TlF-I (space group P4/nmm), sheet, 2 layers / HSE06@PBE / electron affinity χ: 2.32 eV
3C-GaP, (110) surface, d_slab = 11.6 Å / GGA-PBEsol / electron affinity χ: 4.28 eV; vs measured: electron affinity = 3.74 eV ((110) face, photoemission ionisation energy less the band gap)
orthorhombic MgSiN2 (space group Pna21), (100) surface, 5.3 Å film / PBEsol+D3 / electron affinity χ: 2.25 eV
AgO4I (space group I41/a, #88), (001) surface, d_slab = 8.8 Å / r²SCAN / electron affinity χ: 6.57 eV
CdMgCs2Br6 (space group P-3m1, #164), (10-10) surface, d_slab = 13.1 Å / GGA-PBEsol / electron affinity χ: 2.45 eV
zinc-blende BN, (110) surface, d_slab = 9.0 Å / r²SCAN / electron affinity χ: 4.01 eV; vs measured: BN (cubic, F-43m): electron affinity = -0.3 eV
BaPCl (space group Cc, #9), (010) surface, d_slab = 4.7 Å / GGA-PBE / electron affinity χ: 2.41 eV
wurtzite MgTe (space group P63mc, #186), (10-10) surface, d_slab = 16.0 Å / r²SCAN / electron affinity χ: 3.13 eV
GeSc2Te4 (space group I-4m2, #119), (100) surface, d_slab = 14.6 Å / GGA-PBEsol / electron affinity χ: 4.37 eV
Pt2HfSSe5 (space group Cm, #8), 2D sheet, number of layers: 2 / DFT-LDA (remark: doubtful: the cells may differ in a second way, such as a distortion that only some of them made, so their differences needn't come from the stated change) / electron affinity χ: 5.02 eV
MgZnCl4, sheet / HSE03 / electron affinity χ: 2.71 eV
BiSbSe2Te, 2D sheet / vdW-DF-cx / electron affinity χ: 4.75 eV
Ga2In2SeSTe2, 2D sheet / GGA-PBE (remark: doubtful) / electron affinity χ: 3.87 eV
cubic RbBH4 (space group F-43m, #216), (001) surface, d_slab = 7.0 Å / GGA-PBE / electron affinity χ: 1.00 eV
alpha-GeSe (space group Pnma, #62), 2D sheet, layer count 1 / DFT-LDA / electron affinity χ: 3.69 eV; vs measured: GeSe (Pnma): electron affinity = 4.27 eV (ionisation energy less the band gap)
CrPS4 (space group C2/m), sheet, 2 layers / HSE / electron affinity χ: 4.53 eV
ordered PbSe0.8Te0.2 (space group C2/m, #12), (110) surface, d_slab = 8.2 Å / GGA-PBE / electron affinity χ: 3.65 eV
Sb4SeTe5 (space group C2/m), (010) surface, 8.5 Å film / GGA-PBEsol / electron affinity χ: 4.17 eV
GaIn2AsSb2 (space group P3m1, #156), (11-20) surface, d_slab = 6.7 Å / GGA-PBE / electron affinity χ: 4.37 eV
wurtzite AlSb, (10-10) surface, d_slab = 7.5 Å / AM05 / electron affinity χ: 3.62 eV; vs measured: AlSb (zincblende, F-43m): electron affinity = 3.6 eV (300 K)
SnSi2 (space group Imm2, #44), (010) surface, H-terminated 18.6 Å slab / r²SCAN / electron affinity χ: 3.89 eV
Pb3STe2 (space group I4/mmm, #139), (100) surface, d_slab = 4.5 Å / r2SCANh / electron affinity χ: 3.30 eV
Cd3SSe2 (space group I-4m2), (100) surface, 8.6 Å film / GGA-PBEsol / electron affinity χ: 4.40 eV
zinc-blende ZnSe (space group F-43m, #216), (110) surface, d_slab = 8.0 Å / HSE06@PBE / electron affinity χ: 3.51 eV; vs measured: electron affinity = 4.12 eV ((110) face, photoemission ionisation energy minus band gap)
CsO3Cl (space group Pmn21, #31), (100) surface, d_slab = 6.6 Å / GGA-PBEsol / electron affinity χ: 1.05 eV
BCT-ZnO, (100) surface, d_slab = 5.5 Å / GGA-PBE / electron affinity χ: 3.95 eV; vs measured: ZnO (P63mc): electron affinity = 4.5 eV
zinc-blende CdSe, (110) surface, d_slab = 4.3 Å / HSE06@PBE / electron affinity χ: 3.54 eV; vs measured: CdSe (P63mc): electron affinity = 4.95 eV (approximate value)
W4S3O5 (space group Cm, #8), 2D sheet, number of layers: 2 / optB88-vdW (remark: doubtful) / electron affinity χ: 4.00 eV
InCuSeS (space group Cc, #9), (010) surface, d_slab = 8.0 Å / GGA-PBEsol / electron affinity χ: 4.39 eV
ordered GeTe0.5Se0.5, 2D sheet / DFT-LDA / electron affinity χ: 3.55 eV
HInO2 (space group Pmn21), (100) surface, 4.9 Å film / GGA-PBE / electron affinity χ: 4.50 eV
ordered Sc0.5Al0.5N (space group P4/mmm, #123), (110) surface, d_slab = 8.6 Å / HSEsol / electron affinity χ: 1.76 eV